Simulation summary

| Formula | Symmetry | Case | Method | Cell volume per atom [Å³/atom] | measured |
|---|---|---|---|---|---|
| HgGaCl4 | P-1 | +2.4% uniaxial strain along [100] | rev-vdW-DF2 | 27.2 | - |
| Sn<sub>2</sub>GaIn<sub>2</sub>Mg | Ibam, No. 72 | - | PBEsol | 24.7 | - |
| ZrNAt | Pmmn, No. 59 | - | HSE06+D3(BJ) | 23.9 | - |
| GaZnNi<sub>4</sub>Hf<sub>2</sub> | P-3m1, No. 164 | uniaxial strain ∥ [1-100]: -0.8% | PET-OMat-S (machine-learned potential) | 14.3 | - |
| Nb2V3Fe | R-3m | - | PBEsol | 14.2 | - |
| Bi2SbSe4 | Imma | - | PBEsol | 28.8 | - |
| C<sub>6</sub>H<sub>5</sub>NO<sub>3</sub> | P2<sub>1</sub>/m, No. 11 | 4 GPa | rVV10 | 8.3 | C6H5NO3 (P21/m) at ambient pressure: volume = 9.91 Å³/atom (125 K, diffraction) |
| VCuCd2 | P4/mmm | - | LAK | 18.5 | - |
| CdAg<sub>2</sub>SiSe<sub>3</sub>Te | Cm, No. 8 | 0.5 GPa | PBEsol | 26.0 | - |
| C<sub>6</sub>H<sub>22</sub>Br<sub>4</sub>N<sub>2</sub>Sn | P-1, No. 2 | 2 GPa | HSE06+D3(BJ) | 10.1 | - |
| Pb<sub>2</sub>CdBeAs<sub>4</sub> | I-4, No. 82 | uniaxial strain ∥ [110]: -3.6% | PBEsol | 25.6 | - |
| rocksalt TiC | - | uniaxial strain ∥ [110]: -0.5% | PET-OMAD-S (machine-learned potential) | 9.9 | unstrained TiC (Fm-3m): volume = 10.13 Å³/atom (diffraction) |